Relaxed structures from a DFT study of As on O's site in ZnInGaO4 (R3m); ordered model, (1 Ga + 3 Zn)-coordinated O site

They can include metastable forms, forms that only their symmetry keeps from distorting, and reference structures, such as a clean host or a free molecule. Many lattices were held, and may come from another functional.

A supercell with the defect (1 As, 9 Ga, 9 In, 35 O and 9 Zn atoms, charge -1), relaxed in r2SCAN:
63
Lattice="-4.9757 -8.6182 0 -9.9514 0 0 3.3171 -3.8303 -8.603" pbc="T T T"
Zn -6.608 -9.563 -8.587
As -3.339 -7.672 -8.293
O -8.307 -10.544 -8.081
O -4.988 -10.621 -8.037
O -1.623 -10.607 -8.026
O 0.088 -7.666 -8.031
O -6.715 -7.632 -8.037
O 1.668 -4.785 -8.045
O -5.021 -4.723 -8.026
O -1.616 -4.713 -8.031
O -6.627 -9.576 -6.199
Ga -11.606 -10.563 -6.055
Ga -4.975 -10.552 -6.081
Ga -8.29 -10.536 -6.116
O -9.96 -9.573 -6.098
Ga -9.94 -7.654 -6.069
Ga -6.645 -7.657 -6.082
Ga -4.995 -4.778 -6.055
Ga -1.644 -4.79 -6.07
O -6.65 -3.844 -6.064
O -3.315 -3.847 -6.099
Ga -3.301 -7.657 -6.001
O -8.298 -6.685 -6.032
O -1.569 -6.657 -5.967
Ga -8.283 -4.787 -6.047
O 0.016 -3.851 -6.032
O -3.31 -9.678 -5.883
O -5.054 -6.655 -5.883
O -3.284 -1.901 -4.181
O -9.953 -7.676 -4.098
O -6.678 -7.746 -4.144
O -3.276 -7.641 -4.105
O -8.269 -4.779 -4.091
O -1.669 -4.789 -4.099
O -4.983 -4.723 -4.093
O -6.578 -1.961 -4.093
O -0.092 -1.916 -4.144
In -13.272 -9.582 -3.175
In -4.979 -6.709 -3.175
In -9.934 -9.57 -3.091
In -8.302 -6.718 -3.105
In -9.965 -3.837 -3.107
In -3.299 -3.825 -3.091
In -6.643 -9.585 -3.038
In -11.596 -6.7 -2.985
In -6.621 -3.827 -2.924
O -6.618 -5.869 -2.101
O -8.39 -2.802 -2.103
O -4.852 -2.806 -2.056
O -11.62 -8.64 -1.998
O -8.288 -8.624 -1.991
O -4.96 -8.613 -2.033
O -9.93 -5.737 -1.969
O -3.337 -5.75 -1.998
O -1.657 -2.873 -1.991
Zn -4.981 -8.623 -0.071
Zn -6.62 -6.059 -0.145
Zn -8.559 -2.706 -0.148
Zn -4.725 -2.731 -0.096
Zn -3.345 -5.739 -0.025
Zn -1.666 -2.845 -0.042
Zn -6.64 -0.032 -0.025
Zn -3.295 -0.023 -0.041

A supercell with the defect (1 As, 25 Ga, 25 In, 99 O and 25 Zn atoms, charge -1), relaxed in r2SCAN:
175
Lattice="-8.2929 -4.7879 8.603 0 9.5758 8.603 -8.2929 4.7879 -8.603" pbc="T T T"
Zn -8.292 4.788 -8.589
Ga -9.948 3.832 -6.075
Ga -6.635 3.832 -6.075
O -8.292 4.788 -6.133
Ga -8.292 6.701 -6.075
O -9.934 3.84 -4.136
O -6.65 3.84 -4.136
O -8.292 6.684 -4.136
In -9.961 1.902 -3.108
In -6.623 1.902 -3.108
In -11.626 4.786 -3.108
In -4.959 4.786 -3.108
In -9.957 7.676 -3.107
In -6.627 7.676 -3.107
In -13.265 1.918 -3.007
In -3.319 1.918 -3.007
In -8.292 4.788 -2.958
In -8.292 10.53 -3.006
O -8.292 2.763 -2.096
O -10.046 5.801 -2.096
O -6.538 5.801 -2.096
O -11.593 2.883 -1.985
O -4.991 2.882 -1.985
O -8.292 8.6 -1.985
Zn -8.292 2.551 -0.124
Zn -10.231 5.904 -0.122
Zn -6.354 5.903 -0.122
Zn -13.263 0.005 0.006
Zn -3.321 0.005 0.006
Zn -14.92 2.876 0.006
Zn -11.558 2.903 -0.002
Zn -5.026 2.903 -0.002
Zn -1.664 2.876 0.006
Zn -8.292 8.558 -0.001
Zn -9.949 11.484 0.006
Zn -6.634 11.485 0.006
As -8.293 4.788 0.312
O -13.255 1.923 0.548
O -3.329 1.923 0.548
O -8.292 10.518 0.548
O -9.987 1.799 0.57
O -6.598 1.799 0.57
O -11.732 4.815 0.571
O -4.853 4.815 0.571
O -10.034 7.749 0.57
O -6.55 7.748 0.57
Ga -11.608 -0.971 2.533
Ga -8.292 -0.975 2.544
Ga -4.976 -0.971 2.533
O -13.259 0.001 2.512
O -9.95 -0.039 2.544
O -6.634 -0.039 2.544
O -3.325 0.001 2.512
Ga -13.241 1.931 2.508
Ga -9.945 1.886 2.538
Ga -6.639 1.886 2.538
Ga -3.343 1.931 2.508
O -14.922 2.881 2.513
O -11.578 2.891 2.471
O -5.006 2.891 2.471
O -1.662 2.881 2.513
Ga -14.938 4.797 2.533
Ga -11.634 4.808 2.539
Ga -4.951 4.808 2.538
Ga -1.646 4.797 2.533
O -13.303 5.767 2.545
O -3.282 5.767 2.545
Ga -13.284 7.67 2.545
Ga -9.98 7.671 2.538
Ga -6.605 7.671 2.538
Ga -3.301 7.67 2.545
O -11.644 8.638 2.544
O -8.292 8.582 2.471
O -4.94 8.638 2.544
Ga -11.622 10.54 2.533
Ga -8.292 10.503 2.508
Ga -4.962 10.54 2.533
O -9.955 11.484 2.512
O -6.629 11.484 2.512
Ga -8.292 4.79 2.615
O -8.292 2.765 2.687
O -10.047 5.801 2.69
O -6.538 5.8 2.69
O -13.228 1.938 4.44
O -3.356 1.938 4.439
O -8.292 10.488 4.439
O -11.606 -0.978 4.487
O -8.292 -0.968 4.506
O -4.978 -0.978 4.487
O -9.996 1.888 4.507
O -6.588 1.888 4.507
O -14.943 4.802 4.488
O -11.657 4.762 4.507
O -8.292 4.788 4.509
O -4.927 4.762 4.507
O -1.641 4.802 4.488
O -13.278 7.667 4.506
O -9.952 7.715 4.507
O -6.632 7.715 4.507
O -3.306 7.667 4.506
O -11.629 10.542 4.487
O -4.955 10.541 4.487
In -8.292 2.853 5.511
In -9.969 5.756 5.509
In -6.615 5.756 5.509
In -8.292 -2.874 5.576
In -9.952 -0.006 5.565
In -6.632 -0.006 5.565
In -11.612 2.871 5.579
In -4.972 2.872 5.578
In -13.275 5.748 5.565
In -3.309 5.748 5.565
In -14.928 8.62 5.576
In -11.614 8.624 5.565
In -8.292 8.622 5.579
In -4.97 8.624 5.565
In -1.655 8.62 5.576
O -9.949 -1.912 6.638
O -6.634 -1.912 6.638
O -11.61 0.951 6.622
O -8.292 0.963 6.62
O -4.974 0.951 6.622
O -13.275 3.833 6.623
O -9.937 3.839 6.606
O -6.647 3.839 6.606
O -3.31 3.833 6.623
O -14.924 6.704 6.638
O -11.605 6.701 6.62
O -8.292 6.688 6.605
O -4.979 6.701 6.62
O -1.66 6.704 6.638
O -13.267 9.575 6.638
O -9.956 9.581 6.623
O -6.628 9.581 6.623
O -3.317 9.575 6.638
Zn -11.532 0.983 8.584
Zn -8.292 0.979 8.586
Zn -5.052 0.983 8.584
Zn -9.93 3.843 8.571
Zn -6.655 3.844 8.571
Zn -13.21 3.883 8.584
Zn -3.375 3.884 8.584
Zn -11.592 6.694 8.586
Zn -8.292 6.679 8.571
Zn -4.992 6.694 8.586
Zn -9.968 9.499 8.584
Zn -6.616 9.499 8.584
O -8.292 -2.865 9.161
O -9.918 0.001 9.167
O -6.666 0.001 9.168
O -11.578 2.891 9.166
O -8.292 2.883 9.173
O -5.007 2.892 9.166
O -9.943 5.742 9.172
O -6.641 5.742 9.172
O -13.251 5.773 9.167
O -3.332 5.773 9.167
O -14.92 8.615 9.161
O -11.625 8.591 9.167
O -8.292 8.583 9.166
O -4.959 8.591 9.167
O -1.664 8.615 9.161
O -8.292 0.974 11.127
O -9.94 3.837 11.145
O -6.645 3.838 11.145
O -11.596 6.696 11.126
O -8.292 6.691 11.145
O -4.988 6.696 11.126
Ga -8.292 2.878 11.152
Ga -9.946 5.744 11.152
Ga -6.638 5.744 11.152
O -8.292 2.87 13.112
O -9.954 5.748 13.112
O -6.63 5.748 13.111
O -8.292 4.789 15.245

A supercell with the defect (1 As, 9 Ga, 9 In, 35 O and 9 Zn atoms, charge -1), relaxed in HSE06:
63
Lattice="-4.9688 -8.6062 0 -9.9376 0 0 3.3125 -3.825 -8.6122" pbc="T T T"
Zn -6.598 -9.545 -8.587
As -3.331 -7.656 -8.269
O -8.293 -10.525 -8.064
O -4.983 -10.601 -8.023
O -1.619 -10.591 -8.015
O -6.707 -7.62 -8.023
O 0.089 -7.65 -8.019
O 1.667 -4.774 -8.032
O -5.015 -4.71 -8.015
O -1.612 -4.704 -8.019
O -6.617 -9.559 -6.172
Ga -8.277 -10.517 -6.104
Ga -4.966 -10.533 -6.068
O -9.947 -9.555 -6.083
Ga -9.927 -7.638 -6.06
Ga -6.636 -7.641 -6.069
Ga -1.64 -4.78 -6.06
O -3.31 -3.838 -6.083
Ga -11.591 -10.544 -6.045
Ga -3.298 -7.643 -5.979
O -8.287 -6.672 -6.02
Ga -8.272 -4.777 -6.034
Ga -4.989 -4.768 -6.046
O -6.641 -3.835 -6.045
O 0.016 -3.842 -6.02
O -3.305 -9.667 -5.88
O -5.054 -6.637 -5.88
O -1.562 -6.641 -5.949
O -3.281 -1.895 -4.168
O -9.936 -7.662 -4.084
O -6.666 -7.724 -4.129
O -3.278 -7.63 -4.094
O -8.262 -4.771 -4.078
O -1.666 -4.775 -4.084
O -4.974 -4.718 -4.08
O -6.572 -1.949 -4.079
O -0.084 -1.91 -4.129
In -13.252 -9.566 -3.157
In -4.974 -6.694 -3.158
In -9.92 -9.553 -3.084
In -8.29 -6.705 -3.094
In -9.951 -3.827 -3.096
In -3.295 -3.816 -3.084
In -6.633 -9.568 -3.038
In -11.578 -6.686 -2.985
In -6.612 -3.818 -2.927
O -6.611 -5.849 -2.097
O -8.372 -2.801 -2.099
O -4.851 -2.802 -2.057
O -11.603 -8.619 -1.996
O -8.274 -8.61 -1.988
O -4.955 -8.598 -2.029
O -9.919 -5.727 -1.969
O -3.327 -5.74 -1.997
O -1.655 -2.861 -1.989
Zn -4.974 -8.606 -0.06
Zn -6.611 -6.042 -0.133
Zn -8.543 -2.702 -0.135
Zn -4.719 -2.724 -0.092
Zn -3.34 -5.726 -0.015
Zn -1.662 -2.838 -0.03
Zn -6.63 -0.029 -0.015
Zn -3.29 -0.017 -0.03

A supercell with the defect (1 As, 9 Ga, 9 In, 35 O and 9 Zn atoms, charge -1), relaxed in PBEsol:
63
Lattice="-4.9748 -8.6167 0 -9.9497 0 0 3.3166 -3.8296 -8.5971" pbc="T T T"
Zn -6.611 -9.56 -8.567
As -3.34 -7.666 -8.281
O -8.307 -10.54 -8.064
O -4.991 -10.614 -8.019
O -1.621 -10.595 -8.009
O 0.089 -7.663 -8.013
O -6.717 -7.63 -8.019
O 1.67 -4.778 -8.027
O -5.015 -4.72 -8.01
O -1.617 -4.708 -8.014
O -6.626 -9.571 -6.183
Ga -8.288 -10.531 -6.097
Ga -4.972 -10.546 -6.061
O -9.958 -9.567 -6.08
Ga -6.644 -7.651 -6.061
Ga -9.938 -7.648 -6.05
Ga -1.642 -4.786 -6.051
O -6.647 -3.839 -6.051
O -3.314 -3.843 -6.081
Ga -11.604 -10.556 -6.035
Ga -3.299 -7.652 -5.98
O -8.297 -6.679 -6.013
O -1.568 -6.652 -5.951
Ga -8.28 -4.781 -6.026
Ga -4.993 -4.774 -6.037
O 0.017 -3.847 -6.013
O -3.309 -9.672 -5.865
O -5.054 -6.649 -5.866
O -3.283 -1.896 -4.161
O -9.952 -7.67 -4.078
O -6.676 -7.738 -4.124
O -3.274 -7.635 -4.087
O -8.264 -4.772 -4.069
O -1.668 -4.786 -4.08
O -4.984 -4.718 -4.073
O -6.577 -1.958 -4.072
O -0.09 -1.912 -4.124
In -13.269 -9.577 -3.157
In -4.978 -6.703 -3.157
In -9.932 -9.564 -3.073
In -8.3 -6.712 -3.085
In -9.963 -3.833 -3.088
In -3.298 -3.82 -3.074
In -6.642 -9.579 -3.018
In -11.593 -6.694 -2.967
In -6.619 -3.821 -2.902
O -6.616 -5.862 -2.078
O -8.386 -2.798 -2.081
O -11.618 -8.634 -1.983
O -8.286 -8.617 -1.973
O -4.958 -8.607 -2.016
O -9.928 -5.732 -1.952
O -3.336 -5.745 -1.984
O -1.655 -2.869 -1.974
O -4.852 -2.803 -2.036
Zn -4.978 -8.615 -0.057
Zn -6.623 -6.061 -0.125
Zn -8.568 -2.701 -0.129
Zn -4.721 -2.726 -0.077
Zn -3.342 -5.734 -0.014
Zn -1.667 -2.837 -0.027
Zn -6.638 -0.027 -0.014
Zn -3.292 -0.021 -0.026
